{"formula": "SnZnCuBa", "sg": "R3m, no. 160", "xc": "DFT-PBEsol", "average DOS within approximately ±0.2 eV of the Fermi level [states/eV per atom]": 0.595, "mean Fermi velocity ⟨vF⟩ [10⁵ m/s]": 4.506, "Hill shear modulus [GPa]": 17.64, "E_VRH [GPa]": 46.99, "C11 [GPa]": 86.90, "C12 [GPa]": 50.46}
{"formula": "Mg2ScTaO6", "sg": "R3", "xc": "MACE-MPA-0 (machine-learned potential)", "average volume per atom [Å3/atom]": 11.3}
{"formula": "ordered Ga0.25Al0.75As0.75Sb0.25", "sg": "P3m1, no. 156", "xc": "DFT-r2SCAN", "wavenumber of the lowest-lying optical phonon at the Brillouin zone centre (negative if imaginary) [cm^-1]": 47.63}
{"formula": "ordered Ba0.5Ca0.5N6", "sg": "Pm, no. 6", "xc": "SCAN+rVV10", "remark": "doubtful: the cell and its end members may not have kept one structure", "excess enthalpy over a mechanical mixture of P21/m BaN6 and P21/m CaN6 [meV per atom]": 20.97}
{"formula": "MoMgN2", "sg": "P63/mmc, no. 194", "case": "+1% uniaxial strain along [0001]", "xc": "DFT-HSE06", "average volume per atom [Å3/atom]": 9.6, "experiment": "unstrained MoMgN2 (P63/mmc): volume 9.68 Å³/atom (298 K, diffraction)"}
{"formula": "ordered Na0.5Rb0.5BiSe2", "sg": "C2, no. 5", "case": "on the lattice of NaRbBi2S4", "xc": "DFT-r2SCAN", "wavenumber of the lowest-lying optical phonon at the Brillouin zone centre (negative if imaginary) [cm^-1]": 27.55}
{"formula": "MgSi4", "sg": "I4/m, no. 87", "xc": "DFT-PBEsol", "average volume per atom [Å3/atom]": 15.5}
{"formula": "InGeSb", "sg": "R-3m", "xc": "DFT (LDA)", "calculated band gap [eV]": 0.00}
{"formula": "RuInAs", "sg": "P-62m, no. 189", "xc": "MACE-MPA-0 (machine-learned potential)", "remark": "without LO-TO splitting", "highest phonon wavenumber at q = 0 (without LO–TO splitting) [cm^-1]": 207}
{"formula": "W5Nb3", "sg": "P-4m2", "xc": "mBEEF", "calculated band gap [eV]": 0.00}
{"formula": "Pd3Mg2Sb", "sg": "P-3m1, no. 164", "xc": "DFT-r2SCAN", "wavenumber of the lowest-lying optical phonon at the Brillouin zone centre (negative if imaginary) [cm^-1]": 69.36}
{"formula": "Zn3PdRh2", "sg": "P4/mmm, no. 123", "case": "at 8 GPa", "xc": "r2SCAN+D3(BJ)-ATM", "average DOS within approximately ±0.2 eV of the Fermi level [states/eV per atom]": 0.343}
{"formula": "AlCuPdIr", "sg": "F-43m, no. 216", "case": "+0.5% uniaxial strain along [110]", "xc": "DFT-r2SCAN", "average volume per atom [Å3/atom]": 13.3}
{"formula": "Zn2RuY2", "sg": "I4/mmm, no. 139", "xc": "PET-OMat-S (machine-learned potential)", "remark": "without LO-TO splitting", "highest phonon wavenumber at q = 0 (without LO–TO splitting) [cm^-1]": 194}
{"formula": "AuTa", "sg": "P4/nmm, no. 129", "xc": "PET-OMat-S (machine-learned potential)", "wavenumber of the lowest-lying optical phonon at the Brillouin zone centre (negative if imaginary) [cm^-1]": 90.37}
{"formula": "Mg3Sc2", "sg": "R-3m", "xc": "DFT-r2SCAN", "average volume per atom [Å3/atom]": 23.8}
{"formula": "ScAlTa2O8", "sg": "P2/m", "xc": "MACE-MPA-0 (machine-learned potential)", "formation energy [eV atom⁻¹]": -3.19}
{"formula": "orthorhombic ScLaO3", "sg": "Pnma, no. 62", "xc": "DFT-PBEsol", "wavenumber of the lowest-lying optical phonon at the Brillouin zone centre (negative if imaginary) [cm^-1]": 90.20, "average high-frequency dielectric constant": 5.077, "direction-averaged n(0)": 2.253, "experiment": "ScLaO3 (Pnma): refractive index 2.15 (film, ellipsometry at 400 nm)"}
{"formula": "Mo2NbC2", "sg": "R-3m, no. 166", "xc": "DFT-HSE06", "formation energy [eV atom⁻¹]": -0.30}
{"formula": "ScGa4YN6", "sg": "P3m1, no. 156", "xc": "DFT-PBEsol", "wavenumber of the lowest-lying optical phonon at the Brillouin zone centre (negative if imaginary) [cm^-1]": 32.65, "average high-frequency dielectric constant": 6.567, "direction-averaged n(0)": 2.562, "double refraction (ne − no)": -0.070}
{"formula": "ZrHf3CN3", "sg": "P3m1, no. 156", "xc": "v2-sregTM", "average DOS within approximately ±0.2 eV of the Fermi level [states/eV per atom]": 0.248}
{"formula": "AuRbKBr3Cl", "sg": "Pm, no. 6", "xc": "HISS", "average DOS within approximately ±0.4 eV of the Fermi level [states/eV per atom]": 0.306, "max. Γ phonon freq. (computed cell) [cm^-1]": 243.3, "excess enthalpy over a mechanical mixture of Amm2 Rb2AuBr3Cl and Amm2 K2AuBr3Cl [meV per atom]": 0.304}
{"formula": "ordered SrZn0.5Cd1.5PbSi", "sg": "C2, no. 5", "xc": "DFT-HSE06", "calculated band gap [eV]": 0.00}
{"formula": "SrCa2Se3", "sg": "P-3m1", "xc": "GAM", "average electron effective mass [m₀]": 0.43}